[HSEsol] K3HgCd2Sb3 [#189]: calculated E_g = 0.28 eV
[DFT (PBE)] Li3TaO4 [#31]: net magnetic moment μ = 0.00 μB per atom
[HSE06 hybrid DFT] S2O4Cl2 [#1]: calculated E_g^dir = 5.38 eV
[HSE06 hybrid DFT] NiIBr [#186]: calculated E_g = 2.39 eV
[r2SCAN meta-GGA] CaAgSb [#62]: volumetric mass density = 5.98 g/cm3, decomposition energy (negative if stable) = 7 meV atom⁻¹, atomisation energy per atom = 3.30 eV per atom
[r²SCAN+rVV10] Cs2ZnBr4 [#62]: cell volume per atom = 36.8 A^3/atom [expt.: volume = 38.24 Å³/atom (diffraction)]
[r2SCAN meta-GGA] UBe [Cmcm]: volumetric mass density = 13.39 g/cm3, atomisation energy per atom = 4.46 eV per atom, density of states at the Fermi level = 1.064 per eV per atom
[r2SCAN meta-GGA] K3Mn2P2F [#166]: cell volume per atom = 24.2 A^3/atom
[r²SCAN+rVV10] cubic perovskite CsMgCl3 [#221]: net magnetic moment μ = 0.00 μB per atom
[r2SCAN meta-GGA] CsBO2 [#167]: calculated E_g^dir = 4.41 eV
[r2SCAN meta-GGA] Li5Cu10Al2Si3 [#139]: volumetric mass density = 5.64 g/cm3, decomposition energy (negative if stable) = 23 meV atom⁻¹, atomisation energy per atom = 3.62 eV per atom, density of states at the Fermi level = 0.22 per eV per atom
[r2SCAN meta-GGA] BaUO4 [#166]: net magnetic moment μ = 0.00 μB per atom
[HSE06 hybrid DFT] AgAu(CN)2 [#71]: calculated E_g^dir = 2.46 eV
[a Pourbaix diagram (r²SCAN+rVV10, with tabulated energies of ions and oxides)] Bi2O2Se [#139]: peak proportion of atoms other than oxygen and hydrogen passing into solution or the gas phase in the −0.7 to 0.7 V window at pH 1 = 100 %, volume ratio of oxygen-containing solid products to the parent phase at its least stable potential between −0.7 and 0.7 V at pH 1 = 0.0, highest energy above the Pourbaix hull at pH 1 for potentials from −0.7 to 0.7 V = 1.02 eV per atom
[r²SCAN+U] Li3NiMn2O6 [#5]: largest local moment = 3.35 Bohr magnetons, magnetization = 0.00 T, FM stabilisation energy against the most favourable competing order = -10 meV per magnetic atom
[HSE06 hybrid DFT] NaAgBi2S4 [P2/m]: calculated E_g = 1.27 eV
[r2SCAN meta-GGA] ThU3N4 [#123]: cell volume per atom = 15.5 A^3/atom
[r2SCAN meta-GGA] PtGa [P63/mmc]: volumetric mass density = 13.04 g/cm3, decomposition energy (negative if stable) = -72 meV atom⁻¹, atomisation energy per atom = 4.97 eV per atom, density of states at the Fermi level = 0.23 per eV per atom
[r²SCAN+U] Ni2F5 [#2]: cell volume per atom = 11.2 A^3/atom
[r²SCAN+rVV10] Mn5Co3Si2 [#109]: enthalpy of formation = -0.34 eV per atom
[r²SCAN+rVV10] Ag2FeSnS4 [#6]: net magnetic moment μ = 0.00 μB per atom
[r2SCAN meta-GGA] Rb4NiO3 [#9]: enthalpy of formation = -1.16 eV per atom
[DFT (PBEsol)] Cs3CuCoO5 [#12]: enthalpy of formation = -1.16 eV per atom
[HSE06 hybrid DFT] Ra2HfO4 [#139]: calculated E_g^dir = 4.96 eV
[HSE06 hybrid DFT] CsCuCd2Se3 [#131]: net magnetic moment μ = 0.00 μB per atom
[r²SCAN+rVV10] UOBr [#129]: volumetric mass density = 9.22 g/cm3, atomisation energy per atom = 6.16 eV per atom
[DFT (PBE)] KBa2GdS4 [I-42m]: calculated E_g^dir = 2.03 eV
[r2SCAN meta-GGA] RuRh5IrB3 [#36]: cell volume per atom = 11.6 A^3/atom
[AFQMC on cohesion (against r²SCAN)] CsAlO2 [Fd-3m]: auxiliary-field quantum Monte Carlo correction to the cohesive energy = 0.04 eV per atom
[r2SCAN meta-GGA] Na11Mn8(PO4)P8 [P2]: net magnetic moment μ = 0.00 μB per atom
[r2SCAN meta-GGA] PbPdO4 [#10]: volumetric mass density = 8.57 g/cm3, decomposition energy (negative if stable) = 52 meV atom⁻¹, atomisation energy per atom = 3.71 eV per atom
[DFT (PBE)] Tm2RhSn2 [#12] (remark: 4f moments left out): net magnetic moment μ = 0.00 μB per atom